Crystal & Space group & Case & expt. & Theory & Result \\
\hline
Al2CO & I-42d & - & - & PBEsol & computed lowest direct band-gap energy E$_{dir}$ 2.149 eV \\
Ta3Fe3Ni3AlGa2 & Imm2 & - & - & PBEsol & bulk modulus 208 GPa \\
K3PbSe3 & C2/m & - & - & PET-MAD-S 1.6 (machine-learned potential) & mean atomic volume 35.7 A^3/atom \\
hexagonal ZrNbAlC & P6$_{3}$mc, No. 186 & - & - & LDA & average DOS within approximately ±0.2 eV of the Fermi level 0.321 states/eV per atom \\
R-Nb2O5 & C2/m & -2% uniaxial strain along [001] & unstrained Nb2O5 (C2/m): volume = 14.64 Å³/atom (diffraction) & HISS & mean atomic volume 13.5 A^3/atom \\
monoclinic Ca$_{3}$NbVO$_{8}$ & Cm, No. 8 & - & - & HSE06 & mean atomic volume 14.0 A^3/atom \\
tetragonal ordered Zr$_{2}$Al$_{0.5}$Ga$_{0.5}$ & I422, No. 97 & - & - & PBEsol & in-plane ρ$_{0}$ × λ (⊥ c) 17.32 10⁻¹⁶ Ω m²; out-of-plane (c-axis) ρλ product 10.10 10⁻¹⁶ Ω m²; ν$_{VRH}$ 0.307; v$_{L}$ (polycrystal) 5.233 km s⁻¹; polycrystalline transverse sound velocity 2.759 km s⁻¹; Debye temperature from elastic constants 338.3 K \\
YZnNiSn2 & I-4m2 & - & - & r2SCAN & mean atomic volume 20.5 A^3/atom \\